crystal & space group & experimental value & theory & E$_f$ [eV per atom] \\
\hline
tetragonal Li$_2$GaAlSe$_4$ & I$\bar{4}$2m & - & MACE-MPA-0 (machine-learned potential) & -0.99 \\
CuInS2 & R3m & CuInS2 (I-42d): formation enthalpy = -222 kJ/mol, or -0.574 eV per atom (give or take 0.034, from 902 to 1,110 K, by Knudsen-cell mass spectrometry) & DFT (PBEsol) & -0.45 \\
cubic V$_3$PtN & Pm$\bar{3}$m & - & DFT (PBEsol) & -0.90 \\
tetragonal InAl$_4$P$_3$As$_2$ & I$\bar{4}$m2 & - & r2SCAN+D3(BJ) & -0.60 \\